Calculated properties

With r²SCAN, we obtain for As₈O₁₃ [#160] a ρ of 3.78 g/cc, an E_compound − E_competing phases of 16 meV per atom and an energy of cohesion of 4.09 eV per atom.

With phonons alone in PBEsol, at 300 K, we obtain for ordered Mg₀.₅Zn₀.₅Rh [#225] an electronic mean free path ℓ at T = 300 K of 12.2 nm.

With a learned potential, Reuss's bound at 300 K, on a structure that the potential relaxed and DFT didn't, we obtain for KPd₅P₃ [#63] a KR (300 K, MLIP) of 100.3 GPa.

With r2SCAN+rVV10, we obtain for CsInI₃ [#221] a smallest eigenvalue of the plasma frequency tensor of 2.90 eV and a solar absorptance of a flat surface of 71 %.

With r²SCAN, we obtain for Na₅Li₂Hg [#51] a net magnetic moment μ of 0.00 μ_B/atom.

Calculations on BaCu₂SeS [#107] with r²SCAN yield a calculated electronic band gap of 0.72 eV.

With r²SCAN, we obtain for BaSrNF [#160] a net magnetic moment μ of 0.00 μ_B/atom.

Measurements on MgS (Fm-3m) find a volume of 17.61 Å³/atom (diffraction). With PBEsol, at 300 K with vibrations, we obtain for rock-salt MgS a PBEsol volume at 300 K including vibrational effects of 17.71 Å3/atom.

With HSE06, we obtain for TiNbSbO₆ [#5] a calculated direct gap Eg^dir of 3.33 eV.

Calculations on ScTcB2 [Pnma] with r2SCAN, from the Fermi surface yield a ⟨ħω_p⟩ of 1.09 eV.

Calculations on LaCuGeH [#164] with isotropic Eliashberg theory in PBEsol yield a superconducting critical temperature Tc from the isotropic Eliashberg equations of 0.4 K.

Calculations on Au3NbSe4 [P-43m] with r2SCAN+rVV10 yield a static εr of 8.7.

With r²SCAN, we obtain for CaBeB2O5 [P21/c] a ΔHf of -2.95 eV per atom.

Calculations on Cd₂BeO₃ [#36] with r²SCAN yield an effective mass of electrons of 0.27 m₀.

With r2SCAN+rVV10, we obtain for Tl₂PdTeS [#26] a cell volume per atom of 26.3 Å3/atom.

Calculations on RbAcSn₂O₆ [#8] with r²SCAN yield a ΔHf of -2.31 eV per atom.

With r²SCAN, we obtain for FeRuAl2 [I4/mmm] a cell volume per atom of 12.8 Å3/atom.

With r²SCAN, we obtain for KCdSb [#129] a calculated electronic band gap of 0.05 eV.

With r²SCAN, we obtain for ReBeB₄ [#187] a ρ of 8.25 g/cc, an energy of cohesion of 6.17 eV per atom and a DOS at EF of 0.189 per eV per atom.

Calculations on HgGaAsS [#160] with r²SCAN yield a calculated electronic band gap of 0.39 eV.

With HSE06, on the structure from r2SCAN, of the electrons alone, at long wavelengths, we obtain for LuBi(PO₄)₂ [#154] a refractive index from the HSE06 hybrid functional of 1.754 and a Δn (HSE06) of 0.076.

With r²SCAN, we obtain for NaAgAu₂ [#123] a cell volume per atom of 17.8 Å3/atom.

With a learned potential, harmonic, on a structure that the potential relaxed and DFT didn't, we obtain for Sc₃OsC₄ [#71] a lowest zone-center optical phonon frequency (MLIP, imaginary shown as negative) of 188 1/cm, a highest Γ-point phonon frequency without LO-TO splitting (machine-learning potential) of 1073 1/cm, a lowest phonon frequency at cell-doubling wavevectors from a machine-learning potential (negative if imaginary) of -22 1/cm, a wavenumber of the largest imaginary mode from a machine-learned force field (written as negative, 0 if absent) of -28 1/cm and an upper limit of the phonon spectrum predicted by an ML potential of 1073 1/cm.

With r²SCAN, we obtain for RaSn₂P₂ [#105] a net magnetic moment μ of 0.00 μ_B/atom.